Sr2SnH8 (strontium tin hydride) (space group C2/m) | DD-r2SCANH | theoretical lowest direct band-gap energy E_dir 4.465 eV
Hf2SnSe6 (hafnium tin selenide) (space group C2/m), +1.8% shear deformation between [010] and [100] | r2SCAN+rVV10 | theoretical lowest direct band-gap energy E_dir 1.082 eV
Zr2Hf2PtSe10 (zirconium hafnium platinum selenide) (space group P3m1), +1.5% uniaxial deformation along [11-20] | HSE12s | theoretical lowest direct band-gap energy E_dir 1.371 eV
lanthanum stannate pyrochlore, uniaxial strain ∥ [001]: -3%, transverse dimensions constant | PBE0 | theoretical lowest direct band-gap energy E_dir 5.314 eV [experimental value: unstrained La2Sn2O7 (cubic, Fd-3m): optical gap 3.93 eV (hydrothermal powder, 13 nm crystallites, from absorption edge, UV-vis diffuse reflectance)]
Rb2CaMgSb2 (space group P-4m2) | vdW-DF3-opt2 | theoretical lowest direct band-gap energy E_dir 1.119 eV
K3Mg2F7 (potassium magnesium fluoride) (space group I4/mmm), biaxially strained by -2% in the (001) plane | r2SCAN0 | theoretical lowest direct band-gap energy E_dir 10.65 eV
CdPbSeTe (space group P3m1) | HSE06@PBE | theoretical lowest direct band-gap energy E_dir 1.474 eV
elemental nitrogen (space group C2/m), pressure: 1.5 GPa | HSE06+D3 | theoretical lowest direct band-gap energy E_dir 9.355 eV [experimental value: N2 (Pa-3): optical gap 8.5 eV (film, 6 K, VUV absorption)]
GeSi5 (space group C222), biaxially strained by +3% in the (001) plane | GW (G₀W₀@HSE06) | theoretical lowest direct band-gap energy E_dir 0.865 eV
C6H2Cl2O4 (space group P2_1/c), biaxially strained by +2% in the (001) plane | r2SCAN | theoretical lowest direct band-gap energy E_dir 1.268 eV
In6AlSb7 (indium aluminum antimonide) (space group R3m) | HSE06 | theoretical lowest direct band-gap energy E_dir 0.493 eV
O5Sc2Se (space group Aem2) | HSE06+D3(BJ) | theoretical lowest direct band-gap energy E_dir 5.031 eV
As2Ba3S8 (space group P-3m1), biaxially strained by +0.75% in the (0001) plane | HSE06 | theoretical lowest direct band-gap energy E_dir 2.358 eV | hole conductivity effective mass (directional harmonic mean) 0.798 mₑ | median optical transition energy E_med 7.343 eV
Cu2ZrS3 (copper zirconium sulfide) (space group Cc) | N12 | theoretical lowest direct band-gap energy E_dir 1.119 eV
Li2HgSiS2Se2 (space group Fmm2) | HSE06 | theoretical lowest direct band-gap energy E_dir 2.549 eV | GH 18.78 GPa | VRH Young's modulus 48.75 GPa | Hill-averaged Poisson ratio 0.298 | aggregate compressional wave velocity VP 3.881 km/s | transverse acoustic velocity vT in polycrystalline form 2.083 km/s
Cd4SSe3 (space group Pmm2), lattice parameters set to Hg4SSe3 values | HSE06 | theoretical lowest direct band-gap energy E_dir 1.520 eV | hole conductivity effective mass (directional harmonic mean) 0.314 mₑ
ClMoO3Rb (space group P2_1/m), lattice parameters set to RbUO3Cl values | HSE12 | theoretical lowest direct band-gap energy E_dir 2.776 eV
Al3BGaP5 (space group R3m), biaxially strained by -0.5% in the (10-10) plane | GW (G₀W₀@PBEsol) | theoretical lowest direct band-gap energy E_dir 1.756 eV
K2LaSSbTe3 (space group Pm) | HSE06 | theoretical lowest direct band-gap energy E_dir 2.186 eV | hole conductivity effective mass (directional harmonic mean) 0.942 mₑ
Sr2SiO4 (space group I4/mmm) | HSE06 | theoretical lowest direct band-gap energy E_dir 6.238 eV
CFN (space group Imm2) | B1WC | theoretical lowest direct band-gap energy E_dir 7.847 eV
BaBiCl5ILi (space group P1) | HSE06 | theoretical lowest direct band-gap energy E_dir 4.411 eV
C9H6AuClN3PS3 (space group P-1), pressure: 4 GPa | r2SCAN+D3(BJ) | theoretical lowest direct band-gap energy E_dir 2.863 eV
BaCaHf2O6 (barium calcium hafnium oxide) (space group Amm2) | mBJ | theoretical lowest direct band-gap energy E_dir 5.553 eV